SrPbSn2O6 [P4/mmm] / GGA-PBEsol / CBM effective mass 0.21 m0
Ni4GeSi3 [R3] / GGA-PBEsol / lowest zone-centre optic mode frequency (negative when imaginary) 106.8 1/cm
TaBiBa2O6 [P4/mmm], at p = 16 GPa / LDA / mean density of states in a window of roughly ±0.2 eV centred on EF 0.122 states/eV per atom
magnesium metasilicate (MgSiO3) [Cm] / GGA-PBEsol / lowest zone-centre optic mode frequency (negative when imaginary) 28.60 1/cm / relative permittivity εr (electronic contribution, averaged over directions) 3.275 / zero-frequency electronic refractive index (directional average) 1.810 [observed: MgSiO3 (Pbca): electronic permittivity 2.76 (along a, 60 K, polarised infrared reflectance); MgSiO3 (enstatite): refractive index 1.65 (approximate average index)]